Task: estimate the MACE-MPA-0 (machine-learned potential) result for a two-dimensional (2D) nanosheet of SnSiSSe3 (+1.2% biaxial strain in its plane).
Answer: energy relative to the unstrained cell 3.320 meV/atom and mean in-plane stress, positive in tension 1.123 N/m

Task: estimate the DFT (PBEsol) result for SbB3O6 (space group C2).
Answer: density 3.730 g/cm³, mean distance to the nearest neighbour 1.437 Å, lattice constant c 6.426 Å, β of the conventional cell 105.2 ° and mean distance from the Sb site to its 6 nearest neighbours 2.322 Å

Task: estimate the DFT (r2SCAN) result for TiHgCu2Te4 (space group I-42m) (on the lattice of Cu2HgSiTe4).
Answer: mean distance to the nearest neighbour 2.595 Å and mean distance from the Ti site to its 4 nearest neighbours 2.616 Å

Q: What does DFT (PBE) give for Ga3Al4As7 (space group R3m) (+0.75% shear strain between [1-100] and [0001])?
A: The computed smallest direct gap is 0.769 eV.

Task: estimate the DFT (PBEsol) result for Co2PF (space group R-3m) (at 4 GPa).
Answer: volume 10 Å³/atom

Q: What does AM05 give for SnGe2C (space group P-6m2)?
A: The volume is 19 Å³/atom.

Q: What does PBE+D3(BJ) give for P-gold monobromide (+2% uniaxial strain along [100])?
A: The energy relative to the unstrained cell is 0.412 meV/atom and the uniaxial stress, positive in tension is 0.252 GPa.

Q: What does DFT (PBE) give for NbTaSc2Se6 (space group R3) (+1% biaxial strain in the (0001) plane)?
A: The strain normal to the (0001) plane is -0.810 %.

As measured, unstrained Bi2SeO5 (Aem2) has a volume of 15.91 Å³/atom (293 K, diffraction).
Task: estimate the r2SCAN+D3(BJ) result for α-Bi2SeO5 (space group Aem2) (-4.5% biaxial strain in the (100) plane).
Answer: volume 15 Å³/atom

Task: estimate the DFT (PBEsol) result for Bi2AlGa (space group P3m1) (-0.8% uniaxial strain along [0001]).
Answer: lattice constant a 4.480 Å, lattice constant c 7.298 Å, density 6.738 g/cm³, mean distance to the nearest neighbour 2.738 Å, shortest distance from Bi to its first shell of neighbours 2.736 Å and longest distance from Bi to its first shell of neighbours 2.754 Å

Task: estimate the PBE0@PBE result for GaIn3Se4 (space group P3m1) (+1% uniaxial strain along [1-100]).
Answer: computed smallest direct gap 1.543 eV

Task: estimate the SevenNet-0 (machine-learned potential) result for CoMnTi (space group Imma).
Answer: lowest optical phonon at the zone centre (negative if imaginary) 91.22 cm⁻¹

Q: What does DFT (PBEsol) give for KLaRu2O6 (space group Amm2)?
A: The energy of formation is -1.7 eV/atom.

Task: estimate the DFT (PBEsol) result for a sheet of Hf4ZrSe10.
Answer: hole mass (harmonic mean over directions) 0.163 m_e

Q: What does revPBE give for PtCoW8Si2 (space group P422)?
A: The density of states within about 0.4 eV of the Fermi level is 0.516 states/eV per atom.

Q: What does DFT (r2SCAN) give for Ni3CoSi8 (space group Pmmm)?
A: The density of states within about 0.4 eV of the Fermi level is 0.157 states/eV per atom.

Q: What does DFT (LDA) give for ReTaS3Se (space group P3m1)?
A: The volume is 18 Å³/atom.

Task: estimate the DFT (PBEsol) result for PdSn (space group Pm-3m).
Answer: density 10.28 g/cm³, mean distance to the nearest neighbour 2.869 Å, lattice constant a 3.313 Å and shortest distance from Pd to another atom 2.869 Å

Task: estimate the r2SCAN+rVV10 result for ReMo2NbS8 (space group P3m1) (-1.5% biaxial strain in the (0001) plane).
Answer: density of states within about 0.4 eV of the Fermi level 0.332 states/eV per atom and spin polarisation near the Fermi level 27.00 %

Task: estimate the PET-OMAD-S (machine-learned potential) result for ZrMoC2 (space group P4/mmm) (+1.5% uniaxial strain along [001]).
Answer: energy relative to the unstrained cell 4.110 meV/atom and uniaxial stress, positive in tension 7.433 GPa

Task: estimate the DFT (PBEsol) result for Co4RuSi10 (space group C2/m).
Answer: density of states within about 0.4 eV of the Fermi level 0.345 states/eV per atom

Q: What does DFT (PBE) give for CuPt-ordered AlGaAs2 (space group R3m) (+1.2% biaxial strain in the (0001) plane)?
A: The computed band gap is 0.5 eV.

When AgBr (Fm-3m) is measured, the electron mass is 0.289 m_e.
Task: estimate the GFN1-xTB (tight binding) result for rock-salt silver(I) bromide (space group Fm-3m).
Answer: mean electron mass 0.60 m_e

Task: estimate the revTPSS result for TiHfPb2O6 (space group Pmm2).
Answer: computed band gap 2.4 eV

Task: estimate the BLYP result for RhCuAl2 (space group P4mm) (-1% biaxial strain in the (001) plane).
Answer: volume 15 Å³/atom

Task: estimate the GW (G0W0@PBE) result for tetragonal PbTiO3 (space group P4mm) (+1% uniaxial strain along [001]).
Answer: computed smallest direct gap 3.976 eV

Q: What does DFT (LDA) give for Na3SbAs2Cl2 (space group Fmm2) (at 4.5 GPa) (remark: doubtful)?
A: The density of states within about 0.2 eV of the Fermi level is 0.336 states/eV per atom.

Task: estimate the DFT (LDA) result for germanium carbide (space group P63/mmc) (at 1 GPa) (remark: without LO-TO splitting).
Answer: top optical phonon 899 cm-1

Task: estimate the DFT (PBE) result for thortveitite-type magnesium pyroarsenate (space group C2/m) (-1.5% biaxial strain in the (010) plane).
Answer: lowest optical phonon at the zone centre (negative if imaginary) -105.7 cm⁻¹

Task: estimate the DFT (PBE) result for Zn3Co5Ge2 (space group Cmcm).
Answer: volume 13 Å³/atom

Q: What does revTPSS give for Hg2SeTe (space group P-4m2) (-1.5% uniaxial strain along [001])?
A: The volume is 33 Å³/atom.

Task: estimate the MACE-MPA-0 (machine-learned potential) result for RbKAs2F12 (space group P-1) (+1.6% biaxial strain in the (001) plane).
Answer: volume 17 Å³/atom